Benchmark for C7H6CuN5 (P21)

Volume. Calculations give 10.14 Å³/atom with r²SCAN+rVV10. Measurements give 10.66 Å³/atom (298 K, diffraction), 10.72 Å³/atom (296 K, diffraction) and 10.65 Å³/atom (298 K, diffraction).